At the GGA-PBEsol level, rhombohedral Ga7P2Bi4Sb [R3m, No. 160] shows an average volume per atom of 27.7 Å³ per atom.

At the HSE level, triclinic GaAlCu2SSe3 [P1, No. 1] shows an average volume per atom of 21.2 Å³ per atom.

According to HSE12s, tetragonal CuCsBr2 [P4/nmm, No. 129] has an average volume per atom of 32.7 Å³ per atom.

According to PET-OMat-S (machine-learned potential), YRu2Cu3 [P6/mmm] has an average volume per atom of 15.5 Å³ per atom.

According to rev-vdW-DF2, hexagonal ZrS2 [P63mc, No. 186] ((0001)-plane biaxial strain: +0.5%) has an average volume per atom of 22.9 Å³ per atom.

At the PET-OMAD-S (machine-learned potential) level, orthorhombic Sn2Si2CGe3 [Cmm2, No. 35] shows an average volume per atom of 21.1 Å³ per atom.

According to GGA-PBEsol, α-TeVO4 has an average volume per atom of 12.3 Å³ per atom. When TeVO4 (P21/c) is measured, the volume is 12.78 Å³/atom (diffraction).

According to MACE-MPA-0 (machine-learned potential), trigonal Tl2Se [P-3m1, No. 164] has an average volume per atom of 35.3 Å³ per atom.